the calcium magnesium bismuth arsenide Ca₂MgBiAs (space group Cmc2₁, No. 36) was studied in GGA-PBEsol (remark: doubtful), where its static dielectric constant equals 21.1.
ordered Mg₀.₂₅Zn₀.₇₅S (space group P4̄m2, No. 115) (same cell size and shape as CdZn₃S₄) was studied in r²SCAN, where its static dielectric constant equals 8.3.
Within GGA-PBEsol, Ba2ZrPbO6 (space group Fm-3m) is found to have a static dielectric constant of 50.4.
Within r²SCAN, ordered Cs₀.₅Li₀.₅I (space group P4/nmm, No. 129) (-1.5% uniaxial strain parallel to [001]) is found to have a static dielectric constant of 7.8.
Within r²SCAN, wolframite-type ScNbO4 (space group P2/c) is found to have a static dielectric constant of 25.1.
Within r²SCAN, La4Ti3O12 (space group R-3) (-1.2% biaxial strain in the (11-20) plane) is found to have a static dielectric constant of 51.0.
Mg3Zn2S3Se2 (space group R3m) (on the lattice of Cd3Zn2S3Se2) was studied in r²SCAN, where its static dielectric constant equals 8.1.
Within GGA-PBEsol, the bismuth tantalum niobium oxide Bi₂TaNbO₈ (space group P2, No. 3) is found to have a static dielectric constant of 46.3.
Within LDA, NiAs-type MgTe (space group P63/mmc) is found to have a static dielectric constant of 18.8. Experiment gives MgTe (β, wurtzite, P63mc) a static permittivity of 6.1.
Within r²SCAN, the sodium lithium silver iodide NaLi₂AgI₄ (space group I4̄2m, No. 121) (uniaxial [110] strain of -4.5%, laterally clamped) is found to have a static dielectric constant of 4.9.
In₂CdZnLi₂Se₆ (space group P1, No. 1) was studied in GGA-PBEsol (remark: doubtful), where its static dielectric constant equals 9.9.
wurtz-kesterite copper zinc silicon sulfide (+1% uniaxial strain parallel to [100]) was studied in GGA-PBEsol, where its static dielectric constant equals 9.7.
Al₃In₂PAs₄ (space group I4̄m2, No. 119) was studied in r²SCAN, where its static dielectric constant equals 11.7.
Within r²SCAN, fergusonite lutetium tantalate (space group C2/c, No. 15) (ε_biax = -0.8% in the (001) plane) is found to have a static dielectric constant of 18.6. In the lab, unstrained LuTaO4 (M'-type fergusonite, P2/a, P2/c) shows a static permittivity of 16.2 (ceramic, 300 K, infrared reflectivity fit).
Within r²SCAN, rubidium hydrogen sulfide (space group P2₁/m, No. 11) is found to have a static dielectric constant of 5.8.
GaMg₂PN₄ (space group Pmn2₁, No. 31) (ε_biax = -0.8% in the (001) plane) was studied in GGA-PBEsol, where its static dielectric constant equals 9.0.
Al₂STe₂ (space group I4₁md, No. 109) was studied in GGA-PBEsol, where its static dielectric constant equals 7.8.
the sodium copper carbide NaCuC₂ (space group P4/mmm, No. 123) (-1% uniaxial strain parallel to [100]) was studied in r²SCAN+D4 (remark: doubtful), where its static dielectric constant equals 6.4.
LiLa2AuO2Te2 (space group P-4m2) was studied in r²SCAN+D4, where its static dielectric constant equals 19.8.
Within r²SCAN, Ba4SeS5 (space group Cm) is found to have a static dielectric constant of 17.8.
Within r²SCAN, the sodium scandium lead oxide NaScPb₂O₆ (space group R3, No. 146) (ε_biax = +0.5% in the (101̄0) plane) is found to have a static dielectric constant of 15.4.
the cesium rubidium lithium fluoride CsRb₂LiF₄ (space group Imm2, No. 44) was studied in GGA-PBEsol, where its static dielectric constant equals 8.6.
ordered MgSe₀.₇₅Te₀.₂₅ (space group Cm, No. 8) (+0.5% uniaxial strain parallel to [010]) was studied in r²SCAN, where its static dielectric constant equals 7.0.
Within GGA-PBEsol, strontium fluoride (space group P6̄2m, No. 189) is found to have a static dielectric constant of 11.7. In the lab, SrF2 (Fm-3m) shows a static permittivity of 6.46 (at 300 K, by the method of substitution, on single crystals).
the cesium rubidium gold phosphide Cs₃RbAu₂P₂ (space group Pm, No. 6) (ε_biax = -3% in the (001) plane) was studied in r²SCAN (remark: doubtful), where its static dielectric constant equals 12.0.
Within r²SCAN, Sr2TaNbO7 (space group Cm) is found to have a static dielectric constant of 11.0.
the calcium magnesium selenide CaMg₇Se₈ (space group F4̄3m, No. 216) was studied in GGA-PBEsol, where its static dielectric constant equals 7.2.
Within GGA-PBEsol, Hf₂N₂O (space group I4/mmm, No. 139) is found to have a static dielectric constant of 12.9.
ZnLiBO₃ (space group P1̄, No. 2) was studied in r²SCAN, where its static dielectric constant equals 10.4.
diarsenic trioxide (space group P4̄2₁c, No. 114) was studied in GGA-PBEsol, where its static dielectric constant equals 10.3. In experiments on As2O3 (senarmontite type, Fd-3m), the static permittivity is 3.3.
Within GGA-PBEsol, the sodium aluminum gallium selenide Na₂AlGaSe₄ (space group I4̄2m, No. 121) is found to have a static dielectric constant of 13.3.
Within GGA-PBEsol, the lanthanum scandium tantalum oxide LaScTa₂O₈ (space group C2, No. 5) (ε_biax = -2% in the (100) plane) is found to have a static dielectric constant of 28.9.